Simulation summary

Formula  Symmetry  Case  Functional  Remark  Result  lab value
InAu3  Pm-3m, No. 221  -  r²SCAN+rVV10  -  volume 18.2 Å³/atom  InAu3 (Pmmn): volume 17.98 Å³/atom (diffraction)
ordered Mg0.5Hg0.5SnP2  I-4, No. 82  -  vdW-DF-cx  -  formation energy -0.17 eV/atom  -
SnMn2YSi  Cmcm, No. 63  -  r²SCAN  -  magnetic moment 1.46 μB/atom  -
BiCdTlCl6  P312, No. 149  -  HSE  -  calculated smallest direct gap 4.465 eV  -
ordered Rb0.25K0.5Na0.25Br  P2/m, No. 10  +3% biaxial strain in the (001) plane, other dimensions held  r²SCAN+D3(BJ)-ATM  without LO-TO splitting  highest zone-center phonon 140 cm-1  -
Pt3NiTa6  Amm2, No. 38  +1.5% biaxial strain in the (100) plane  EAM (force field)  -  energy relative to the unstrained cell 5.862 meV/atom; mean in-plane stress, positive in tension 3.654 GPa  -
Zn2CdSe3  Cc, No. 9  -  HSE12  -  volume 24.8 Å³/atom  -
AlCoIrSc  I-4m2, No. 119  -  PBEsol+DMFT  -  largest lasting moment of a d shell in the paramagnet 0.113 μB; largest instantaneous moment of a d shell 1.413 μB; mass enhancement of the quasiparticles 1.292  -
Co3PdSi4  R3  -  GGA-PBEsol  -  resistivity at 300 K 34.2 μΩ cm  -
NbSi3C4  P3m1  -  HSE  doubtful: it includes the strain energy of another functional's geometry  formation energy -0.07 eV/atom  -
LuScAs2O8  I-4  -  mBEEF  -  formation energy -2.54 eV/atom  -
Pt2Mn3  P4/mmm, No. 123  on the lattice of Mn3Ni2  GGA-PBEsol  -  mean distance to the nearest neighbour 2.454 Å; mean distance from the Pt site to its first shell of neighbours 2.632 Å  -
ordered In1.5Al1.5NSb2  P3m1, No. 156  -  r²SCAN+SOC  -  volume 25.2 Å³/atom  -
CuBC4N4  P-43m, No. 215  -  N12  without LO-TO splitting  highest zone-center phonon 2362 cm-1  -
PtLa2Se  P4/mmm, No. 123  -  GGA-PBEsol  -  lowest optical phonon at the zone centre (negative if imaginary) 57.89 cm⁻¹  -
CdO  F-43m  -  r²SCAN  -  highest zone-centre vibration of the computed cell 467.4 cm⁻¹  -
PdHf  Cmcm, No. 63  -  WC  -  density of states within about 0.2 eV of the Fermi level 0.664 states/eV per atom; mean Fermi velocity 3.049 10⁵ m/s  -
Cd2MgSe3  Cc, No. 9  -  r²SCAN  -  lowest optical phonon at the zone centre (negative if imaginary) 37.35 cm⁻¹; mean electronic relative permittivity 5.539; long-wavelength refractive index (mean over directions) 2.354  -
InAl2P2Bi  P3m1  -  r²SCAN  -  calculated band gap 0.00 eV  -
La2CoRh2Ni  C2/m  -  HSE12s  doubtful: it relaxed to a cell whose proportions differ from the given one's by over 8%  calculated band gap 0.00 eV  -
CaLaNi2Si4  Amm2  +2% biaxial strain in the (100) plane  r²SCAN  -  longest distance from Si to its first shell of neighbours 2.452 Å; strain normal to the (100) plane -1.202 %  -
HgCsBrICl  P2_1/m, No. 11  -  PBEsol+D3  -  electron effective mass 0.46 m_e  -
Al3Ti4  P6/mmm, No. 191  -  LDA  -  volume 15.5 Å³/atom  -
α-N  Pa-3, No. 205  at 1 GPa  HSE06+D3  -  calculated band gap 9.31 eV  N2 (Pa-3): optical gap 8.5 eV (film, 6 K, VUV absorption)